{"formula": "ZnGa2", "sg": "Fm-3m, #225", "xc": "r²SCAN", "remark": "doubtful", "mean magnitude of the group velocity on the Fermi surface [10⁵ m/s]": 13.34}
{"formula": "beta-LiAl", "sg": "Fd-3m, #227", "case": "under uniaxial strain of +2% in the [110] direction", "xc": "r²SCAN", "atomic volume [Å3/atom]": 16}
{"formula": "Nb2Mo", "sg": "P-3m1, #164", "xc": "PBEsol", "single-crystal elastic constant C13 [GPa]": 191.1, "single-crystal elastic constant C33 [GPa]": 232.7, "single-crystal elastic constant C44 [GPa]": 78.69, "orientationally averaged unscreened plasma frequency [eV]": 8.185, "intraband plasma energy for polarisation parallel to the basal plane [eV]": 8.217, "bare c-axis plasma frequency ωp,c [eV]": 8.120}
{"formula": "B2 MgTl", "sg": "Pm-3m", "xc": "RPBE", "DOS within ~0.4 eV of EF [states/eV per atom]": 0.426}
{"formula": "Li2CN2", "sg": "I4/mmm", "xc": "PBEsol", "average electron effective mass [mₑ]": 0.74}
{"formula": "cuprite Cu2O", "case": "biaxial ε∥ = -1%, (001) plane", "xc": "rev-vdW-DF2", "average electron effective mass [mₑ]": 0.94, "experimental value": "unstrained Cu2O (Pn-3m): electron mass = 0.98 m_e"}
{"formula": "Ti3CdC", "sg": "Pm-3m, #221", "xc": "LDA", "wavenumber of the lowest-lying optical phonon at the Brillouin zone centre (negative if imaginary) [1/cm]": 163.7}
{"formula": "Hg3PbF8", "sg": "Pm-3m, #221", "xc": "PBEsol", "remark": "doubtful", "average electron effective mass [mₑ]": 4.81}
{"formula": "BAs", "sg": "F-43m, #216", "case": "in the unit cell of BP", "xc": "GW (G0W0@PBE)", "theoretical band gap Eg [eV]": 1.6, "experimental value": "unstrained BAs (zincblende, F-43m): band gap = 1.82 eV"}
{"formula": "ordered Ga0.25Al0.75N", "sg": "P-4m2, #115", "case": "under uniaxial strain of +3% in the [001] direction", "xc": "HSE06@PBE", "theoretical band gap Eg [eV]": 4.4, "experimental value": "Ga0.25Al0.75N (alloy, wurtzite, P63mc): band gap = 5.25 eV (film, 300 K, deep-UV photoluminescence)"}
{"formula": "C54-TiSi2", "case": "under uniaxial strain of +1.5% in the [010] direction", "xc": "LDA", "DOS within ~0.2 eV of EF [states/eV per atom]": 0.357, "strain energy Es [meV per atom]": 2.994, "uniaxial stress σ (positive in tension) [GPa]": 4.708}
{"formula": "CaMgSi2O6", "sg": "R-3, #148", "xc": "PET-OMAD-S (machine-learned potential)", "bulk modulus K [GPa]": 139, "experimental value": "CaMgSi2O6 (diopside, C2/c): bulk modulus = 113 GPa (single crystal, isothermal, static compression)"}